Computed values

- LiYS2 [R-3m]: DFT (LDA) atomic volume 19.0 Å3/atom
- ScCo4Au [F-43m, cubic]: DFT-HSE06 atomic volume 14.2 Å3/atom
- rhombohedral perovskite LaCuO3: DFT-HSE06 atomic volume 11.4 Å3/atom; vs experimental value: volume = 11.54 Å³/atom (diffraction)
- Pd9MgZn2 [P-3m1]: DFT-r2SCAN atomic volume 14.7 Å3/atom
- NiPt [R-3m, rhombohedral], +2.25% biaxial strain parallel to (10-10): CHGNet 0.3.0 (machine-learned potential) atomic volume 13.7 Å3/atom
- Rb2Sb2STe3 [P1]: DFT (LDA) atomic volume 36.4 Å3/atom
- YIr2Ga2 [I4/mmm]: DFT-HSE06 atomic volume 17.7 Å3/atom
- CsRbSbF5 [Amm2, orthorhombic]: DFT-r2SCAN atomic volume 20.2 Å3/atom